compound  symmetry  case  method  calculated band-gap energy [eV]  expt.
Au3PdSn4  P2/m  [100] axis strained by +2%, remaining dimensions unchanged  PBE  0.00  -
1T-hafnium diselenide  -  -  LDA (VWN)  0.24  band gap 1.13 eV (n-type)
InAl2Sb3  Cm  Cm ordered phase, 50% dissimilar pairs  HSE06@PBE  1.23  -
pyrite-type CdSe2  -  (001) plane strained biaxially by +2%, remaining dimensions unchanged  PBEsol  0.49  -
tetragonal BTO  P4mm  -  PBE+SOC  1.85  band gap 3.2 eV (tetragonal)
wurtzite gallium arsenide  -  uniaxial strain ∥ [0001]: +2.4%  B3LYP  1.39  unstrained GaAs (F-43m): band gap 1.42 eV (296 K, photoluminescence peak)
Sb4Ga3BN8  Pm  -  rev-vdW-DF2  0.61  -
LiBaLaTeO6  F-43m  under 8 GPa  HSE06@PBE  5.82  -
Cd2SSe  P3m1  -0.75% uniaxial strain along [0001]  PBE  0.70  -
4H-silicon carbide  -  P63mc (form 2) before relaxation  PBE  2.22  band gap 3.3 eV (4H, indirect)
KYS2  R-3m  -  HSE06@PBE  3.43  KYS2 (R-3m): band gap 4.01 eV (doped, band edge in photoluminescence excitation)
LiBiS3  R-3c  -  HSE06  0.00  -